Computed values

According to rVV10, tantalum nickel sulfide in Cmcm has a cell volume per atom of 20 Å^3/atom.
According to r2SCAN+D4, copper diphosphide in P2_1/c has a calculated direct band gap of 1.01 eV.
According to r2SCAN+rVV10, CsCl-type CsBr in Pm-3m has an a of 4.261 Å. Measurements on it find a = 4.29 Å (CsCl type (B2), 298 K).
According to GGA-PBE, stephanite (Ag5SbS4) has a cell volume per atom of 22 Å^3/atom. Experiment gives it a volume of 20.80 Å³/atom (diffraction).
At the GGA-PBEsol level, Yb2Ni12P7 in P-6 shows a net magnetization of 0.0 μ_B/atom.
According to revPBE+D3, CrB in Cmcm has an enthalpy of formation of -0.6 eV atom⁻¹. In experiments on it, the formation enthalpy is -75.4 kJ/mol (orthorhombic).
According to vdW-DF3-opt2, K3CdB5O10 in P2_1/c has an enthalpy of formation of -2.4 eV atom⁻¹.
At the r2SCANh level, CsCuZrS3 in Cmcm shows a cell volume per atom of 24 Å^3/atom.
At the r²SCAN level, thallium tetrathiophosphate in Pnma shows an enthalpy of formation of -0.5 eV atom⁻¹.
According to DD-r2SCANH with spin-orbit coupling, K3Ta2AsS11 in Cc (on the r2SCAN structure) has a calculated direct band gap of 3.43 eV. In the lab, it shows an optical gap of 2.21 eV (powder, electronic absorption spectroscopy).
At the r²SCAN level, LTB in I4_1cd (remark: of the electrons alone, at long wavelengths) shows a refractive index of 1.59 and a birefringence of 0.0520. In experiments on it, the refractive index is 1.5422 (at 1100 nm, along c, 293 K) and the size of the birefringence is 0.055 (at 1014 nm).
According to vdW-DF2, beta-sodium ferrite (remark: in its own antiferromagnetic order) has a net magnetization of 0.0 μ_B/atom. In the lab, NaFeO2 (R-3m) shows a saturation moment per atom of 1.25 μB (in a saturating field, pulsed-field magnetization to 25 T).
At the revPBE level, orthorhombic lead(II) chloride shows an enthalpy of formation of -1.2 eV atom⁻¹. Experiment gives PbCl2 (Pnma) a formation enthalpy of -85.9 kcal/mol (single crystal, 298 K, emf).
At the HSE06+D3 level, AgI in F-43m shows an a of 6.468 Å. As measured, it has a = 6.47 Å (cF8).
At the BEEF-vdW level, C15 GdFe2 in Fd-3m shows an a of 7.402 Å. In experiments on GdFe2 (Fd-3m), a = 7.394 Å (MgCu2 type).
According to GGA-PBE, danburite (CaSi2B2O8) has a cell volume per atom of 11 Å^3/atom. Measurements on it find a volume of 10.45 Å³/atom (298 K, diffraction).
According to PBE+D3, K2Mn(SO4)2·2H2O in P-1 (remark: D3 may have made this false) has a cell volume per atom of 12 Å^3/atom. Experimentally, K2Mn(SO4)2·2H2O (P-1) has a volume of 11.94 Å³/atom (diffraction).
According to r2SCANh, L12 LuPt3 in Pm-3m has an enthalpy of formation of -1.2 eV atom⁻¹.
At the PET-OMATPES (a learned potential that was trained on r2SCAN), at its own relaxed structure and not DFT's level, alpha-manganese molybdate shows a cell volume per atom of 14 Å^3/atom. Experimentally, MnMoO4 (C2/m) has a volume of 14.23 Å³/atom (diffraction).
According to SCAN, zinc-blende manganese(II) sulfide has a long-wavelength transverse optical (TO) phonon frequency of 289 cm^-1.
At the revPBE level, cubic boron arsenide shows an ε(0) of 10.
At the HSE06+D3 level, wurtzite ZnO in P63mc shows an a of 3.226 Å and a c-axis length of 5.180 Å. Experimentally, it has a = 3.252, c = 5.203 Å.
According to DFT-LDA, rock-salt thorium monosulfide has a cell volume per atom of 22 Å^3/atom. As measured, it has a volume of 22.80 Å³/atom (diffraction).
At the vdW-DF2 level, cristobalite-type BPO4 in I-4 shows an enthalpy of formation of -2.3 eV atom⁻¹.